Volume: calculated and measured

### C4H8Li2O8 (P-1)
| source | value | notes |
|---|---|---|
| r²SCAN+rVV10 | 8.41 Å³/atom | calculated |
| expt. | 8.76 Å³/atom | 120 K, diffraction |

### antiperovskite Sc3InB
| source | value | notes |
|---|---|---|
| PBEsol | 19.95 Å³/atom | calculated |
| LDA | 19.22 Å³/atom | calculated |
| PBE | 20.61 Å³/atom | calculated |
| expt. | 18.96 Å³/atom | diffraction |

### Ca3Au (Pnma)
| source | value | notes |
|---|---|---|
| r2SCAN | 32.94 Å³/atom | calculated |
| PBEsol | 31.53 Å³/atom | calculated |
| PBE | 32.62 Å³/atom | calculated |
| expt. | 33.03 Å³/atom | diffraction |

### C8H13NO2 (P21)
| source | value | notes |
|---|---|---|
| r²SCAN+rVV10 | 8.23 Å³/atom | calculated |
| expt. | 8.90 Å³/atom | 193 K, diffraction |

### C4H6N3NaO6 (P21/c)
| source | value | notes |
|---|---|---|
| r²SCAN+rVV10 | 9.93 Å³/atom | calculated |
| expt. | 10.50 Å³/atom | 293 K, diffraction |

### Tl(HF)2(AsF6)F2 (P21/c)
| source | value | notes |
|---|---|---|
| r²SCAN+rVV10 | 11.81 Å³/atom | calculated |
| expt. | 12.52 Å³/atom | 200 K, diffraction |

### C6H2F4 (P21/c)
| source | value | notes |
|---|---|---|
| LDA | 9.781 Å³/atom | calculated |
| PET-MAD-S 1.6+D3(BJ) (machine-learned potential) | 11.03 Å³/atom | calculated |
| r²SCAN+D4 | 10.93 Å³/atom | calculated |
| expt. | 11.81 Å³/atom | 173 K, diffraction |

### CuHPO3·2H2O (P21/c)
| source | value | notes |
|---|---|---|
| r²SCAN+rVV10 | 8.7 Å³/atom | calculated |
| expt. | 9.02 Å³/atom | 296 K, diffraction |

### C3H4N3ORbS3 (P-1)
| source | value | notes |
|---|---|---|
| r²SCAN+rVV10 | 13.95 Å³/atom | calculated |
| expt. | 14.56 Å³/atom | 299 K, diffraction |

### ScIr3B4 (P63/m)
| source | value | notes |
|---|---|---|
| r²SCAN+rVV10 | 10.68 Å³/atom | calculated |
| r2SCAN | 10.75 Å³/atom | calculated |
| PBE | 10.87 Å³/atom | calculated |
| expt. | 10.69 Å³/atom | diffraction |

### Na5GaO4 (Pbca)
| source | value | notes |
|---|---|---|
| r2SCAN | 13.54 Å³/atom | calculated |
| expt. | 13.79 Å³/atom | diffraction |

### Li3AuO3 (P42/mnm)
| source | value | notes |
|---|---|---|
| PBE | 10.93 Å³/atom | calculated |
| r²SCAN+rVV10 | 10.42 Å³/atom | calculated |
| r2SCAN | 10.55 Å³/atom | calculated |
| expt. | 10.60 Å³/atom | diffraction |

### CeAgSb2 (P4/nmm)
| source | value | notes |
|---|---|---|
| r2SCAN | 26.06 Å³/atom | calculated |
| PBEsol | 24.08 Å³/atom | calculated |
| PBE | 25.56 Å³/atom | calculated |
| expt. | 25.53 Å³/atom | diffraction |

### Cs3CoBr5 (I4/mcm)
| source | value | notes |
|---|---|---|
| PBE | 41.58 Å³/atom | calculated |
| LDA | 34.93 Å³/atom | calculated |
| r2SCAN | 39.55 Å³/atom | calculated |
| expt. | 37.39 Å³/atom | diffraction |

### γ-CuBr (F-43m)
| source | value | notes |
|---|---|---|
| r2SCAN | 22.61 Å³/atom | calculated |
| PBE | 23.46 Å³/atom | calculated |
| PBEsol | 21.82 Å³/atom | calculated |
| expt. | 23.09 Å³/atom | diffraction |

### Hf2Ga3 (Fdd2)
| source | value | notes |
|---|---|---|
| r2SCAN | 17.37 Å³/atom | calculated |
| PBE | 17.82 Å³/atom | calculated |
| expt. | 17.53 Å³/atom | diffraction |